Calculated properties

Formula	Space group	System	Method	Remark	Result	observed
Be2Si3CN4	Cmc21	-	a calculation of effective masses (r2SCAN on HSE06's structure, without spin-orbit coupling)	or more	hole effective mass in the heaviest direction 50 mₑ	-
AcCo2Si2	P21/c	(100) face, spin polarisation off	r²SCAN	-	surface energy 1.55 J/m^2	-
YNi2Zn3	P6/mmm	-	PBEsol	-	B0 122 GPa	-
Cs2B3C13	P6/mmm	-	r²SCAN	-	crystal density 2.76 g/cm3; formation energy with respect to competing phases 31 meV per atom; cohesive energy Ec 6.73 eV atom⁻¹; total density of states (TDOS) at EF 0.18 per eV per atom	-
NaTaN2	I-42d	helium interstitial	r²SCAN	-	binding energy of an extra helium atom to the host lattice -0.80 eV; ΔV on adding one He atom 5.4 Å³; difference in total cell magnetic moment (with minus without one interstitial He atom) 0.00 μ_B	-
wolframite-type MgWO4	P2/c	-	r²SCAN	-	B0 150 GPa	bulk modulus 160 GPa (wolframite, powder, high-pressure x-ray diffraction)
Ni7Al2O10	P-1	-	r2SCAN+U	-	B0 192 GPa	-
alpha-Hg	-	(11-20) face	r2SCAN+rVV10	-	E_vac − EF 4.40 eV	Hg (solid, R-3m): work function 4.43 eV (polycrystal, 173 K)
Zn75In4Cr25N104	P1	-	r²SCAN	-	V/N 11.4 Å³/atom	-
Ba3SiO5	I4/mcm	-	DD-r2SCANH with spin-orbit coupling	-	computed band gap 6.24 eV	-
CsPd4Te2	Cmmm	-	RPBE	on (010)	electrochemical double layer capacitance per unit area at the RPBE level 11.5 μF/cm²	-
KSc2Ta3N6	P-6m2	-	r²SCAN	-	⟨γ⟩_Wulff 1.19 J/m^2; proportion of the equilibrium particle surface occupied by the dominant facet type 51 %; flatness of the equilibrium crystal shape 2.14; elongation ratio of the Wulff shape 1; ECS sphericity 0.82; formation energy of a 5 nm nanoparticle -1.371 eV atom⁻¹	-
Sn4Se3S5	Cm	-	r2SCAN+rVV10	-	V/N 24.4 Å³/atom	-
La2Pt5B2	P4/mmm	-	LDA	-	modulus of elasticity in shear 55 GPa; elastic modulus 144 GPa	-
ScGa3O6	P21/m	-	HSE06	-	computed direct gap Eg^dir 4.66 eV; computed Eg^SOC 4.66 eV; crystal density 5.21 g/cm3; formation energy with respect to competing phases 6 meV per atom	-
Ta2WC3	P-3m1	-	r²SCAN	-	net magnetization 0.00 μB per atom	-
Ba6Mo5O20(BO3)	P-1	-	r2SCAN+U	-	B0 56 GPa	-
Sb6As8Te21	P31c	-	r2SCAN+rVV10	-	crystal density 6.00 g/cm3; formation energy with respect to competing phases 32 meV per atom; cohesive energy Ec 2.71 eV atom⁻¹	-
LaLuYO3(OH)Se	R-3m	-	optB86b-vdW	-	E_f -2.98 eV atom⁻¹	-
Li2TbYTe4	P2/m	(31-1) face	r2SCAN+rVV10	-	surface energy 0.46 J/m^2	-
LaYGaN3	C2/c	-	r2SCAN+rVV10	-	net magnetization 0.00 μB per atom	-
TiHg	P4/nmm	-	r²SCAN	-	crystal density 10.95 g/cm3; formation energy with respect to competing phases 34 meV per atom; cohesive energy Ec 2.66 eV atom⁻¹; total density of states (TDOS) at EF 0.43 per eV per atom	-
Lu2Si2O7	Fd-3m	(110) surface	r²SCAN	-	ionization potential 5.76 eV	-
Mg7O6F2	P-3m1	-	r²SCAN	-	crystal density 3.42 g/cm3; formation energy with respect to competing phases 29 meV per atom; cohesive energy Ec 5.17 eV atom⁻¹	-